First-principles data

[DFT (PBEsol)] orthorhombic ZnGeN2 [Pna21]: cell length a = 5.446 Å, b-axis lattice constant = 6.409 Å, unit-cell edge length c = 5.187 Å; vs measured: a = 5.467, b = 6.446, c = 5.191 Å (powder XRD, on the paper's own axes)
[TM] CuAgCo2 [R3m, #160], (11-20) surface plane, 7.8 Å film (remark: doubtful: it includes the strain energy of another functional's geometry): surface energy = 1.94 J/m2
[SOGGA] TiZrTe3 [P2_1/m, #11]: DOS within ~0.4 eV of EF = 0.670 states/eV per atom
[DFT (LDA)] AlCoRhRu [P3m1, #156], (11-20) surface plane, 4.1 Å film: net magnetic moment μ = 0.64 Bohr magnetons per atom